Computed values

Task: estimate the r²SCAN+rVV10 result for CoPbH3 in Cmcm, orthorhombic (remark: doubtful).
Answer: net magnetic moment μ 0.2 Bohr magnetons per atom

Q: What does PBE give for Ba2RuPbO6 in P4/mmm, tetragonal?
A: The net magnetic moment μ is 0.3 Bohr magnetons per atom.

Q: What does PBEsol give for Mn2FeCo in Immm (+1.6% biaxial strain in the (001) plane) (remark: doubtful)?
A: The net magnetic moment μ is 1.7 Bohr magnetons per atom.

Q: What does PBE give for PdNi3 in P4/mmm (-3.6% uniaxial strain along [110])?
A: The net magnetic moment μ is 0.6 Bohr magnetons per atom.
As measured, unstrained Ni0.75Pd0.25 (alloy, Fm-3m) has a saturation moment per atom of 0.59 μB.

Task: estimate the revTPSS result for CuZnSn4O10 in Amm2, orthorhombic.
Answer: net magnetic moment μ 0.1 Bohr magnetons per atom

Q: What does PBEsol+D3 give for H12CuSiN2O6 in P-1, triclinic?
A: The net magnetic moment μ is 0.0 Bohr magnetons per atom.

Task: estimate the PBE result for FeMn2CSn in P4/mmm, tetragonal (remark: doubtful).
Answer: net magnetic moment μ 0.6 Bohr magnetons per atom

Q: What does PBEsol+U give for HfVTi2O8 in Pmm2, orthorhombic?
A: The net magnetic moment μ is 0.1 Bohr magnetons per atom.

Task: estimate the PBE result for CuFeHf2O6 in R3, rhombohedral.
Answer: net magnetic moment μ 0.5 Bohr magnetons per atom

Q: What does PBEsol give for CdMnSe2 in Cm (+1.6% biaxial strain in the (010) plane, other dimensions held)?
A: The net magnetic moment μ is 0.0 Bohr magnetons per atom.

Task: estimate the LDA result for 2H-VSe2 in P63/mmc.
Answer: net magnetic moment μ 0.2 Bohr magnetons per atom

Task: estimate the PBE result for AgCrSe2 in R-3m, rhombohedral (at the lattice parameters of NaCrSe2).
Answer: net magnetic moment μ 0.8 Bohr magnetons per atom
As measured, unstrained AgCrSe2 (hexagonal delafossite-type, polar R3m) has a saturation moment per atom of 0.7 μB (single crystal, in a saturating field, pulsed-field magnetization).

Task: estimate the PBE+U result for EuAg2Ga in Pnma.
Answer: net magnetic moment μ 1.8 Bohr magnetons per atom

Q: What does PBEsol give for FePO4-II (AFM stacking of FM (001) layers)?
A: The net magnetic moment μ is 0.0 Bohr magnetons per atom.

Task: estimate the PBEsol result for TaVCo4 in F-43m, cubic (uniaxial [001] strain of -3.6%) (remark: doubtful).
Answer: net magnetic moment μ 0.1 Bohr magnetons per atom

Q: What does PBEsol give for VGe3 in Pm-3n (+1.6% uniaxial strain along [111])?
A: The net magnetic moment μ is 0.4 Bohr magnetons per atom.